Simulation summary

Crystal; Space group; System; Method; Remark; Result; measured
MoVC2; R3m; -; optB88-vdW; -; "electronic density of states near the Fermi level (within about 0.2 eV) 0.700 states/eV per atom; avg. Fermi velocity vF 3.305 10⁵ m/s"; -
Li3In2; R-3m; -; PBEsol; -; "electronic density of states near the Fermi level (within about 0.2 eV) 0.208 states/eV per atom; isotropically averaged Drude plasma energy 5.428 eV; basal-plane Drude plasma energy ħω_p 5.796 eV; Drude plasma energy ħω_p along the c axis 4.604 eV; product of resistivity and electron mean free path, averaged over directions 16.83 10⁻¹⁶ Ω m²; basal-plane resistivity scaling figure of merit (ρ0λ) 14.88 10⁻¹⁶ Ω m²"; -
phi-AgIn2; I4/mcm; at 2 GPa; PBEsol; -; "electronic density of states near the Fermi level (within about 0.2 eV) 0.381 states/eV per atom; isotropically averaged Drude plasma energy 8.292 eV; basal-plane Drude plasma energy ħω_p 8.415 eV; Drude plasma energy ħω_p along the c axis 8.039 eV; product of resistivity and electron mean free path, averaged over directions 9.215 10⁻¹⁶ Ω m²; basal-plane resistivity scaling figure of merit (ρ0λ) 9.043 10⁻¹⁶ Ω m²"; -
Nb2VCN2; I4mm; -; PBE; -; electronic density of states near the Fermi level (within about 0.2 eV) 0.713 states/eV per atom; -
HfZrGeSi; P4/mmm; -; LDA; -; "electronic density of states near the Fermi level (within about 0.2 eV) 0.239 states/eV per atom; avg. Fermi velocity vF 4.110 10⁵ m/s"; -
Ta2NbCN2; Amm2; -; PBEsol; -; "electronic density of states near the Fermi level (within about 0.2 eV) 0.230 states/eV per atom; shear modulus (VRH average) 175.2 GPa; polycrystalline Young's modulus (Hill) 442.1 GPa; isotropically averaged Drude plasma energy 3.719 eV; product of resistivity and electron mean free path, averaged over directions 19.19 10⁻¹⁶ Ω m²; VRH Poisson's ratio 0.262"; -
Sc2Al; P63/mmc; -; r²SCAN; -; electronic density of states near the Fermi level (within about 0.2 eV) 1.151 states/eV per atom; -
hcp magnesium; P63/mmc; -; PBEsol; -; "electronic density of states near the Fermi level (within about 0.2 eV) 0.428 states/eV per atom; shear modulus (VRH average) 20.06 GPa; polycrystalline Young's modulus (Hill) 51.05 GPa; C11 64.60 GPa; C12 26.07 GPa; C13 21.42 GPa"; shear modulus 17.4 GPa (300 K), Young's modulus 44 GPa (tensile), C11 59.7 GPa (hcp, single crystal, 298 K), C12 26.2 GPa (experimental value quoted from the AIP Handbook), C13 21.4 GPa (single crystal, 298 K, adiabatic, ultrasonic pulse)
D022 TiAl3; I4/mmm; -0.8% uniaxial strain along [001]; r²SCAN; -; "electronic density of states near the Fermi level (within about 0.2 eV) 0.415 states/eV per atom; avg. Fermi velocity vF 4.877 10⁵ m/s; isotropically averaged Drude plasma energy 4.390 eV; basal-plane Drude plasma energy ħω_p 4.522 eV; Drude plasma energy ħω_p along the c axis 4.114 eV; product of resistivity and electron mean free path, averaged over directions 14.24 10⁻¹⁶ Ω m²"; -
α-tin; -; -; LDA; -; electronic density of states near the Fermi level (within about 0.2 eV) 0.060 states/eV per atom; -
In (indium); I4/mmm; -; WC; -; "electronic density of states near the Fermi level (within about 0.2 eV) 0.448 states/eV per atom; avg. Fermi velocity vF 15.06 10⁵ m/s; isotropically averaged Drude plasma energy 10.69 eV; basal-plane Drude plasma energy ħω_p 10.86 eV; Drude plasma energy ħω_p along the c axis 10.35 eV; product of resistivity and electron mean free path, averaged over directions 6.966 10⁻¹⁶ Ω m²"; plasma energy 10.9 eV (unrestricted Drude plus two-Lorentz fit)
Mo3Ag; Pm-3m; lattice parameters set to Mo3Ni values; PBEsol; -; "electronic density of states near the Fermi level (within about 0.2 eV) 0.548 states/eV per atom; avg. Fermi velocity vF 6.941 10⁵ m/s"; -
cubic trivanadium silicide; -; -; PBEsol; -; "electronic density of states near the Fermi level (within about 0.2 eV) 1.489 states/eV per atom; shear modulus (VRH average) 41.97 GPa; polycrystalline Young's modulus (Hill) 118.0 GPa; C11 247.2 GPa; C12 189.6 GPa; C44 54.07 GPa"; Young's modulus 213 GPa (ultrasonic), C11 233.6 GPa (A15, single crystal, 77 K), C12 120.9 GPa (A15, single crystal, 298 K), C44 76.6 GPa (4.2 K)
TiVC2; P4/mmm; -; PBEsol; -; "electronic density of states near the Fermi level (within about 0.2 eV) 0.420 states/eV per atom; avg. Fermi velocity vF 4.343 10⁵ m/s; shear modulus (VRH average) 212.4 GPa; polycrystalline Young's modulus (Hill) 513.9 GPa; C11 565.4 GPa; C12 188.7 GPa"; -
TiCuAl2; P3m1; -; r²SCAN; -; "electronic density of states near the Fermi level (within about 0.2 eV) 0.718 states/eV per atom; isotropically averaged Drude plasma energy 3.537 eV; basal-plane Drude plasma energy ħω_p 3.826 eV; Drude plasma energy ħω_p along the c axis 2.870 eV; product of resistivity and electron mean free path, averaged over directions 13.31 10⁻¹⁶ Ω m²; basal-plane resistivity scaling figure of merit (ρ0λ) 11.57 10⁻¹⁶ Ω m²"; -
LiZnGe; P63mc; -; PBE+D3(BJ); -; electronic density of states near the Fermi level (within about 0.2 eV) 0.298 states/eV per atom; -
MgSnO2; P-4m2; -; PBE; doubtful; electronic density of states near the Fermi level (within about 0.2 eV) 0.064 states/eV per atom; -
cubic titanium carbide; -; under biaxial strain of +1.6% in the (110) plane, other dimensions fixed; r²SCAN; -; "electronic density of states near the Fermi level (within about 0.2 eV) 0.133 states/eV per atom; isotropically averaged Drude plasma energy 3.786 eV; product of resistivity and electron mean free path, averaged over directions 23.50 10⁻¹⁶ Ω m²; energy relative to the unstrained structure 10.09 meV per atom; average in-plane stress (tensile positive) 9.636 GPa"; -
AlZrC2; R-3m; on the lattice of HfZrC2; PBE; -; "electronic density of states near the Fermi level (within about 0.2 eV) 0.575 states/eV per atom; avg. Fermi velocity vF 4.364 10⁵ m/s"; -
Ag (silver); Fm-3m; under biaxial strain of +1.5% in the (001) plane, other dimensions fixed; PBEsol; -; "electronic density of states near the Fermi level (within about 0.2 eV) 0.269 states/eV per atom; avg. Fermi velocity vF 14.05 10⁵ m/s; isotropically averaged Drude plasma energy 9.074 eV; basal-plane Drude plasma energy ħω_p 9.074 eV; Drude plasma energy ħω_p along the c axis 9.073 eV; product of resistivity and electron mean free path, averaged over directions 8.494 10⁻¹⁶ Ω m²"; unstrained Ag (Fm-3m): plasma energy 9.01 eV (Drude fit by eye to infrared optical constants), plasma energy 8.88 eV (Drude fit to reflectance), plasma energy 9 eV (approximate, Drude plasma energy)
fcc lead; -; -; LDA; -; "electronic density of states near the Fermi level (within about 0.2 eV) 0.483 states/eV per atom; avg. Fermi velocity vF 14.49 10⁵ m/s"; -
L21 HfNi2Ga; -; -; PBEsol; -; "electronic density of states near the Fermi level (within about 0.2 eV) 0.701 states/eV per atom; avg. Fermi velocity vF 3.605 10⁵ m/s"; -
Cu3Au-type ScPt3; -; -; PBEsol; -; "electronic density of states near the Fermi level (within about 0.2 eV) 0.658 states/eV per atom; isotropically averaged Drude plasma energy 4.903 eV; product of resistivity and electron mean free path, averaged over directions 10.10 10⁻¹⁶ Ω m²"; -
SrMgGe; P-6m2; -; PBEsol; -; "electronic density of states near the Fermi level (within about 0.2 eV) 0.529 states/eV per atom; avg. Fermi velocity vF 2.903 10⁵ m/s; shear modulus (VRH average) 22.67 GPa; polycrystalline Young's modulus (Hill) 56.34 GPa; C11 87.70 GPa; C12 29.42 GPa"; -
γ-TiCu; -; -; PBE; -; "electronic density of states near the Fermi level (within about 0.2 eV) 0.597 states/eV per atom; avg. Fermi velocity vF 3.807 10⁵ m/s"; -
Nb2SiAs; P63/mmc; -; rSCAN; -; electronic density of states near the Fermi level (within about 0.2 eV) 0.384 states/eV per atom; -
GeIn; Pm-3m; on the lattice of PdIn; r²SCAN; -; "electronic density of states near the Fermi level (within about 0.2 eV) 0.425 states/eV per atom; avg. Fermi velocity vF 14.77 10⁵ m/s; isotropically averaged Drude plasma energy 13.32 eV; product of resistivity and electron mean free path, averaged over directions 4.677 10⁻¹⁶ Ω m²"; -
rock-salt TiN; Fm-3m; -1.2% uniaxial strain along [110]; PBEsol; -; "electronic density of states near the Fermi level (within about 0.2 eV) 0.400 states/eV per atom; avg. Fermi velocity vF 7.316 10⁵ m/s; isotropically averaged Drude plasma energy 7.962 eV; product of resistivity and electron mean free path, averaged over directions 5.907 10⁻¹⁶ Ω m²; energy relative to the unstrained structure 1.909 meV per atom; uniaxial stress (tension positive) -5.707 GPa"; unstrained TiN (Fm-3m): plasma energy 7 eV
B1 scandium arsenide; -; -; r²SCAN; -; electronic density of states near the Fermi level (within about 0.2 eV) 0.109 states/eV per atom; -
Ti2Mo; P-3m1; -; PBE; -; "electronic density of states near the Fermi level (within about 0.2 eV) 1.325 states/eV per atom; avg. Fermi velocity vF 2.681 10⁵ m/s"; -
TaRu2Al; P4/mmm; -; r²SCAN; -; "electronic density of states near the Fermi level (within about 0.2 eV) 0.194 states/eV per atom; avg. Fermi velocity vF 4.874 10⁵ m/s; shear modulus (VRH average) 133.9 GPa; polycrystalline Young's modulus (Hill) 339.8 GPa; C11 433.9 GPa; C12 151.3 GPa"; -
WC-type MoN; P-6m2; -; PBEsol; -; "electronic density of states near the Fermi level (within about 0.2 eV) 0.529 states/eV per atom; avg. Fermi velocity vF 6.428 10⁵ m/s; isotropically averaged Drude plasma energy 7.787 eV; basal-plane Drude plasma energy ħω_p 7.332 eV; Drude plasma energy ħω_p along the c axis 8.626 eV; product of resistivity and electron mean free path, averaged over directions 5.495 10⁻¹⁶ Ω m²"; -